Computed values

As measured, HgGa2S4 (I-4) has a band gap of 2.84 eV. With GW (G0W0@r²SCAN), we obtain for defect chalcopyrite HgGa2S4 (start: r²SCAN) a calculated band gap of 3.03 eV.
With HSE06 hybrid DFT, we obtain for Cs2HgBr4 (space group Pnma) a calculated band gap of 3.58 eV.
Calculations on a (110) slab of tetragonal Nb4N3 with DFT-LDA yield a surface energy of 2.78 J/m2.
Calculations on the (110) surface of ZrTc (space group Pm-3m) with RPBE yield a carbon adsorption energy calculated with the RPBE functional of 0.481 eV, a DFT-RPBE CH3 adsorption energy of 0.15 eV and a DFT-RPBE adsorption energy of atomic carbon minus that of CH3 of 0.33 eV.
Calculations on a (114) slab of SnGe2Si (space group I-42d) with r²SCAN+rVV10 (remark: may be polar) yield a surface energy of 1.19 J/m2.
Calculations on CoRu6Al (space group P4/mmm) with r2SCAN meta-GGA yield a magnetization M of 0.00 μB per atom.
Calculations on ScMn6Sn4Ge2 (space group P6/mmm) with r2SCAN meta-GGA yield a V/N of 17.4 Å3/atom.
Calculations on rhombohedral Ca3SiO5 with r2SCAN meta-GGA yield a bulk modulus of 109 GPa.